compound  space group  case  functional  remark  result  expt.
sodalite-type C4A3(100) surface  -  -  DFT-r2SCAN  -  E_surf 1.68 J/m^2  -
Ti2GeO6  P-1  -  DFT-r2SCAN  -  shear modulus of elasticity 37 GPa; tensile modulus 95 GPa  -
Ga8SbBr8Cl7  C2  -  rev-vdW-DF2  -  calculated smallest direct band-gap energy Eg,dir 1.59 eV  -
hcp titanium(11-20) surface  -  -  DFT-r2SCAN  -  E_vac − EF 3.22 eV  Ti (P63/mmc): work function = 4.45 eV (photoelectric)
In7As5Te3  P3m1  -  r²SCAN+rVV10  -  compression modulus 45 GPa  -
LiCuMgSnS4(101) surface  #82  -  DFT-r2SCAN  may be polar  E_surf 0.58 J/m^2  -
Sr3Al10Si2(110) surface  #12  -  DFT-r2SCAN  -  E_vac − EF 3.52 eV  -
Hf2GeN(10-11) surface  #194  -  DFT-r2SCAN  -  E_surf 1.53 J/m^2  -
LiCa2ICl3F  #2  -  r²SCAN+rVV10  -  mean atomic volume 30.5 Å^3/atom  -
Rh2SnSb2  #194  -  r²SCAN+rVV10  -  ΔHf -0.39 eV/atom  -
LiHfSnP3  #164  -  r²SCAN+rVV10  -  mean atomic volume 21.1 Å^3/atom  -
cubic perovskite BZO  -  ion: H, by: interstitial, directions: 1  a search for hops corrected in HSE06 (with a learned potential, which alone relaxed some or all structures)  -  HSE06 diffusion barrier for interstitial hydrogen along the most favourable path 0.38 eV  -
Sr2La2Sc2GeSiO12(10-11) surface  #146  -  DFT-r2SCAN  -  E_surf 1.26 J/m^2  -
PtGe2 (platinum digermanide)  #58  (101) slab, slab: large  DFT-r2SCAN  -  ΔE_O* (r2SCAN) 0.35 eV; OH adsorption energy (r2SCAN) -0.16 eV; r2SCAN adsorption energy of O relative to that of OH 0.51 eV  -
ZnB2O4  R-3  -  DFT-r2SCAN  -  net magnetic moment μ 0.00 μB per atom  -
Al2V4O9  #165  -  DFT-r2SCAN  -  mean atomic volume 9.5 Å^3/atom  -
CoRh2Zn  #225  -  DFT-r2SCAN  -  density ρ 10.40 g/cm3; formation energy with respect to competing phases 17 meV/atom; cohesive energy Ec 4.48 eV/atom; density of states at the Fermi level 0.80 per eV per atom  -
Ba5In2Ga2Sn4Br2  #166  -  r²SCAN+rVV10  -  mean atomic volume 33.7 Å^3/atom  -
Hf8Al2Bi2N5  #164  -  DFT-r2SCAN  -  ΔHf -1.21 eV/atom  -
ZnBeSiO4  #146  -  DFT-HSE06  -  calculated band gap 6.10 eV  -
tetragonal double perovskite Sr2GaSbO6  -  -  r²SCAN+rVV10  -  calculated band gap 2.34 eV  band gap = 3.83 eV (B-site ordered tetragonal double perovskite, powder, 300 K, diffuse reflectance)
ZnSi(BO3)2  R-3  -  HSEsol  -  mean atomic volume 8.0 Å^3/atom  -
HfSn2O4  #135  -  DFT-r2SCAN  -  shallow-donor binding energy in the hydrogenic effective-mass approximation 40.0 meV; orbit radius of a donor electron in the hydrogenic model 11.1 Å; ε_static (point-charge screening) 15.8  -
Be2GeSiP4  I-4  -  DFT-HSE06  -  calculated smallest direct band-gap energy Eg,dir 1.91 eV  -
Y3Bi5O8I8  #35  -  r²SCAN+rVV10  -  density ρ 7.03 g/cm3; cohesive energy Ec 4.33 eV/atom  -
Li9MgIrPd7In6  P2  (10-2) surface  DFT-r2SCAN  on the Li3MgIrPd4In3 side of (10−2), next to Ir  Ea(CH4(g) dissociative adsorption, r2SCAN) 0.65 eV; r2SCAN activation energy for dissociation of adsorbed CH4 0.76 eV; r²SCAN transition state energy for dissociative chemisorption of CH4 0.65 eV; r2SCAN final-state (FS) energy of CH4 split into neighbouring adsorbates -0.03 eV  -
MoPt5Si  #123  -  DFT-r2SCAN  -  largest atomic magnetic moment 1.18 μ_B; magnetization 0.18 T; abs(P(EF)) 46 %; energy change from FM to the most stable non-FM ordering 11 meV per magnetic atom  -
HfCo2Si2  I4/mmm  neutral Co vacancy, Co-rich  DFT-r2SCAN  -  E_form 1.29 eV  -
NiTi(BO3)2  R-3  -  r²SCAN+U  -  shear modulus of elasticity 100 GPa; tensile modulus 253 GPa  -
La2SnO5  #62  -  DFT-HSE06  -  calculated band gap 4.62 eV  -
GaCr3O6  I41/amd  -  DFT-HSE06  -  ΔHf -2.23 eV/atom  -
Ag2SiF6  C2/m  -  DFT-HSE06  -  calculated band gap 4.56 eV  -